DFT results

compound & space group & theory & remark & volume per atom [Å^3/atom] & experiment \\
\hline
YCu2Ga2 & P4/nmm & LDA & - & 15.9 & - \\
Pb$_3$Se$_2$Te & P2/m & r2SCAN & - & 31.3 & - \\
zinc cadmium mercury sulfide ZnCdHgS$_3$ & Cc & HSE06 & - & 23.6 & - \\
Ba2CaGeTe4 & P2/m & r2SCAN & - & 36.6 & - \\
sodium hafnium zirconium oxide NaHfZr$_2$O$_6$ & Cm & PBEsol & - & 12.6 & - \\
BaSr$_4$Zn intermetallic & P4/mmm & PET-OMAD-S (machine-learned potential) & - & 44.3 & - \\
Ga$_2$SeS & Imm2 & rev-vdW-DF2 & - & 23.4 & - \\
tantalum tungsten nitride TaW$_3$N$_4$ & C2 & r2SCAN+SOC & - & 10.3 & - \\
HgIn$_4$P$_4$S & R3m & r2SCAN & - & 25.8 & - \\
cubic inverse perovskite Ca$_3$GeO & - & MACE-MPA-0+D3(BJ) (machine-learned potential) & - & 21.1 & volume 21.14 Å³/atom (diffraction) \\
calcium magnesium antimonide CaMgSb & I4/mmm & PET-OMat-S (machine-learned potential) & - & 27.0 & - \\
calcium zirconium tin phosphide Ca$_2$ZrSnP$_4$ & P2/m & GAM & - & 22.1 & - \\
cadmium magnesium zinc telluride CdMg$_3$Zn$_2$Te$_6$ & Cm & PBEsol & - & 31.7 & - \\
Ti2Rh & I4/mmm & r2SCAN+D3(BJ)-ATM & - & 15.1 & - \\
cobalt diselenide & C2/m & MACE-MPA-0 (machine-learned potential) & - & 17.6 & CoSe2 (Pa-3): volume 16.76 Å³/atom (diffraction) \\
zirconium titanium nitride ZrTi$_2$N$_3$ & C2/m & PBEsol & - & 10.2 & - \\
BeHg4S2Se3 & Imm2 & PBEsol & doubtful: it relaxed to a cell whose proportions differ from the given one's by over 8% & 24.9 & - \\
lanthanum aluminum silicide La$_2$AlSi & Pmc2$_1$ & PET-OMAD-S (machine-learned potential) & - & 26.3 & - \\
tellurium dioxide & Pmc2$_1$ & rev-vdW-DF2 & - & 15.0 & TeO2 (P41212): volume 14.66 Å³/atom (diffraction) \\
In$_4$Bi$_2$SeS & F222 & HSE06 & - & 27.1 & - \\
Lu$_3$Au$_5$ intermetallic & P$\bar{6}$2m & HSE06 & - & 21.3 & - \\
ScNbBi intermetallic & Fmmm & r2SCAN & - & 22.3 & - \\
Ag2Cu5 & I4/mmm & MACE-MPA-0 (machine-learned potential) & - & 13.8 & - \\
W$_4$Ru$_6$NiPt intermetallic & P1 & MACE-MPA-0 (machine-learned potential) & - & 14.6 & - \\